Calculated properties

compound  symmetry  system  method  remark  highest optical phonon frequency at Γ [1/cm]  measured
CoIr3Sb4Zr4  P-43m, no. 215  -  PBEsol  without LO-TO splitting  245  -
GeMgN2  P3m1, no. 156  -  PBEsol  without LO-TO splitting  817  -
N5Nb3Ta2  R-3m, no. 166  -  PET-MAD-S 1.6 (machine-learned potential)  without LO-TO splitting  560  -
t-HfO2  -  uniaxial [001] strain of +2%, laterally clamped  PBEsol  without LO-TO splitting  665  unstrained HfO2 (P21/c): highest zone-centre phonon = 773 cm⁻¹ (Raman scattering)
AlGaSb2  P-4m2, no. 115  -  PBE+D3  without LO-TO splitting  321  -
AlInN2  P3m1, no. 156  ε_biax = +2% in the (0001) plane, all other strains zero  PET-OMat-S (machine-learned potential)  without LO-TO splitting  665  -
AuLi4  R-3m  -  PBE  without LO-TO splitting  351  -
RuW  P4/mmm, no. 123  -  LDA  without LO-TO splitting  216  -
CdS2Zn  R3m, no. 160  -  r2SCAN  without LO-TO splitting  338  -
Li6PAs  P4/mmm  -  PET-OMAD-S (machine-learned potential)  without LO-TO splitting  450  -
LuScO3  R3m  +1.5% uniaxial strain along [0001]  PET-OMat-S (machine-learned potential)  without LO-TO splitting  593  -
ReSSe  P-3m1  -  PBE+D3(BJ)  without LO-TO splitting  378  -